Calculated properties

| Compound | Symmetry | Case | Functional | Result | experiment |
|---|---|---|---|---|---|
| LiDySiO4 | Pnma | - | r²SCAN | ρ 5.20 g/cc; E_hull (compound itself excluded from the hull) 21 meV per atom | - |
| orthorhombic diindium trisulfide (In2S3) | Pbcn, orthorhombic | - | a learned potential, at 300 K with vibrations, on a structure that the potential relaxed and DFT didn't | volume at 300 K from a machine-learned potential including vibrational effects 21.13 Å3/atom | In2S3 (R-3c): volume 21.83 Å³/atom (diffraction) |
| zinc-blende gallium monophosphide | F-43m, cubic | gap: HSE06, wavelength: 589, thickness: 500 | an independent-particle absorption spectrum (r2SCAN, shifted to HSE06's gap) | calculated absorption onset relative to the band gap 0.58 eV; refractive index at 589 nm 3.24; birefringence (λ = 589 nm) 0.000 | refractive index 3.32 (zincblende, at 299792 nm, at 1 THz) |
| trigonal CuScSe2 | P3m1, trigonal | - | PBEsol | atomic volume 20 Å3/atom | - |
| cubic ThRh3B | Pm-3m, cubic | - | PBEsol | ρ(300 K) 12 μΩ·cm | - |
| tetragonal CsNaHfO3 | I4mm, tetragonal | - | r²SCAN | formation energy -2.7 eV atom⁻¹ | - |
| BaAu2 | P6/mmm | - | r²SCAN | width of the photon-energy range with indefinite permittivity 0.00 eV; C* 14; colour coordinate b* 13; smallest principal value of ħω_p 3.20 eV; −ε1/ε2 at 633 nm 0.00; reflectance at 633 nm 47 % | - |
| (NO2)H4F5 | I-4 | - | HSE06 | calculated energy gap 6.1 eV | - |
| hexagonal CaCu2Al3 | P6/mmm, hexagonal | - | r²SCAN | atomic volume 17 Å3/atom | - |
| tetragonal Sn2OS | P4/nmm, tetragonal | - | HSE06 | calculated minimum direct band gap 1.74 eV | - |
| PbFCl-type LaSeF | P4/nmm | - | r²SCAN | ρ 6.35 g/cc; E_hull (compound itself excluded from the hull) 8 meV per atom; cohesive energy 5.78 eV atom⁻¹ | - |
| tetragonal ScSiS | P4/nmm, tetragonal | - | PBEsol | ρ 3.48 g/cc; Fermi-level density of states 0.35 per eV per atom | - |
| cubic LaIrC | P213, cubic | - | r²SCAN | ρ 11.24 g/cc; E_hull (compound itself excluded from the hull) 230 meV per atom; cohesive energy 6.55 eV atom⁻¹; Fermi-level density of states 0.46 per eV per atom | - |
| Ti2CdC MAX phase | - | - | PBEsol | ρ 6.28 g/cc; Fermi-level density of states 0.56 per eV per atom | - |
| AcPd3 | R-3m | - | r²SCAN | ρ 11.30 g/cc; E_hull (compound itself excluded from the hull) 2 meV per atom; cohesive energy 4.71 eV atom⁻¹; Fermi-level density of states 0.40 per eV per atom | - |
| CsAsO2 | C2/m | - | r2SCAN+rVV10 | atomic volume 25 Å3/atom | - |
| tetragonal KLi2PS4 | I-42m, tetragonal | temperature: 300 | Boltzmann equation in PET-MAD, on a structure that the potential relaxed and DFT didn't | Tr(κL)/3 at 300 K (BTE, ML interatomic potential) 2.91 W/(m K); κL along the highest-κL direction (BTE, MLIP, 300 K) 3.31 W/(m K); κL along the lowest-κ direction at 300 K (MLIP, BTE) 2.11 W/(m K); lattice thermal conductivity anisotropy ratio κ_max/κ_min at 300 K (BTE, machine-learned potential) 1.56; MLIP-BTE average κ_lat at 300 K with no isotope scattering 2.94 W/(m K); phonon ⟨Γ/ω⟩ at 300 K (MLIP, BTE) 2.7 % | - |
| orthorhombic HgICl | Pmc21, orthorhombic | - | r2SCAN with spin-orbit coupling | r2SCAN Rashba coefficient αR at the CBM 0.74 eV Å; uniaxial spin fraction at the CB edge (r2SCAN) 73 %; r²SCAN-calculated overall uniaxial share of spin polarisation at the conduction band edge 73 %; valence-band-edge valley splitting calculated with r²SCAN 0.000 meV | - |
| trigonal phosphoric anhydride (P2O5) | P321, trigonal | - | r²SCAN | ρ 2.64 g/cc; cohesive energy 5.05 eV atom⁻¹ | P2O5 (phase not stated): cohesive energy 3385.8 kJ/mol (atomization enthalpy from thermochemical formation enthalpies); P4O10 (phase not stated): density 2300 kg/m³ (298 K) |
| orthorhombic NbRuAs | Ima2, orthorhombic | - | HSE06 | calculated energy gap 0.0 eV | - |
| Ti3C2O | P63/mmc | - | PBEsol | ω_log 37.1 meV; product λ⟨ω²⟩ of EPC constant and mean square phonon frequency 589 meV² | - |
| thiogallate-type Hg2GeSe4 | - | - | HSE06 | atomic volume 27 Å3/atom | volume 25.87 Å³/atom (150 K, diffraction) |
| NaCa2Pd3H2 | P4/mmm | - | r²SCAN | formation energy -0.5 eV atom⁻¹ | - |
| hexagonal ScTaP2 | P63/mmc, hexagonal | - | r²SCAN | formation energy -1.2 eV atom⁻¹ | - |